Computed values

- MgPb2S6Zn3 (P4/mmm, #123): PBE formation energy from the elements -0.51 eV/atom
- Al3IrNiRh (P4mm, #99): PBE near-Fermi-level density of states (DOS, window half-width ≈ 0.2 eV) 0.424 states/eV per atom
- Cs2Fe3ZrF12 (R-3m): PET-OMat-S (machine-learned potential) VRH shear modulus G 15.90 GPa, E_Hill 40.74 GPa, stiffness matrix element C11 52.71 GPa, stiffness matrix element C12 24.66 GPa, stiffness matrix element C13 17.28 GPa, stiffness matrix element C33 55.92 GPa
- In2Ga3N5 (R3m): LDA calculated minimum direct band gap 0.329 eV [observed: In2Ga3N5 (alloy, P63mc): band gap = 2.05 eV (film, optical transmission)]